Computed values

InDy3C in Pm-3m, no. 221 | r²SCAN+rVV10 | E_f: -0.70 eV per atom
VTi3O6 in C2, no. 5 | r²SCAN+U+rVV10 | E_f: -3.02 eV per atom
Au2CuKS2 in C2/m, no. 12 | r²SCAN | E_f: -0.55 eV per atom
AlSc4As in I422, no. 97 | r²SCAN | E_f: -0.62 eV per atom
MoCaO4 in Cmcm, no. 63 | r²SCAN | E_f: -2.68 eV per atom [expt.: MoCaO4 (I41/a): formation enthalpy -1545 kJ/mol (298.15 K, solution calorimetry and solubility)]
HgTlO2Cl in C2/m, no. 12 | HSE06 | E_f: -0.53 eV per atom
CuSbSe2 in Cmc2_1, no. 36 | optB86b-vdW | E_f: -0.16 eV per atom [expt.: CuSbSe2 (Pnma): formation enthalpy -98.49 kJ/mol (powder, 298 K, EMF)]
OsIrO4 in I4_1md, no. 109 | GGA-PBEsol | E_f: -0.95 eV per atom
V2TiSi4Sb2 in Cmcm, no. 63 | GGA-PBE | E_f: -0.38 eV per atom
half-Heusler NiZrGe | GGA-PBE | E_f: -0.79 eV per atom
CrPdRbF6 in Imma, no. 74 | r²SCAN | E_f: -2.57 eV per atom
MgRbPO4 in R-3, no. 148 | r²SCAN+rVV10 | E_f: -2.74 eV per atom
MoP2O7 in P2_1, no. 4 | r²SCAN | E_f: -2.21 eV per atom
PbCsBr3 in Cmcm, no. 63 | HSEsol | E_f: -1.35 eV per atom
VLiPO3F4 in P1, no. 1 | r²SCAN+U | E_f: -2.78 eV per atom
AcBaLiTe3 in Cmcm, no. 63 | GGA-PBE | E_f: -1.54 eV per atom
AgInP2Se6 in R3 | vdW-DF-cx | E_f: -0.20 eV per atom
Mn2LiS4 in Fd-3m, no. 227 | r²SCAN | E_f: -0.98 eV per atom
InZrPt2 in P6_3/mmc, no. 194 | r²SCAN | E_f: -0.96 eV per atom
IrCl2F4 in P-1 | r²SCAN | E_f: -1.23 eV per atom
Rh3LiB in Pm-3m, no. 221 | r²SCAN | E_f: -0.14 eV per atom
Al4VSc in F-43m, no. 216, NSP calculation | r²SCAN | E_f: -0.29 eV per atom
AgLaOTe in P4/nmm, no. 129 | r²SCAN+rVV10 | E_f: -2.13 eV per atom
BeMnSi in P4/nmm, no. 129 | r²SCAN+rVV10 | E_f: -0.12 eV per atom
VBr2 in Pnnm | r²SCAN+U | E_f: -1.14 eV per atom [expt.: VBr2 (P-3m1): formation enthalpy -87.3 kcal/mol, or -1.26 eV/atom (298 K)]
Ta2Co in Fd-3m | r²SCAN | E_f: 0.01 eV per atom
CuNI in Pnnm, no. 58 | r²SCAN | E_f: -0.14 eV per atom
AlZn2LiS4 in Pmn2_1, no. 31 | GGA-PBE | E_f: -1.05 eV per atom
UAsN in P4/nmm, no. 129 | r²SCAN | E_f: -1.19 eV per atom
SnRb4SeCl4 in C2/m, no. 12 | r²SCAN+rVV10 | E_f: -1.86 eV per atom
CoSn-type InNi | r²SCAN | E_f: -0.22 eV per atom [expt.: formation enthalpy -47.3 kJ/mol (at 298 K)]
Sb2SeS2 in P2_1, no. 4 | r²SCAN+rVV10 | E_f: -0.26 eV per atom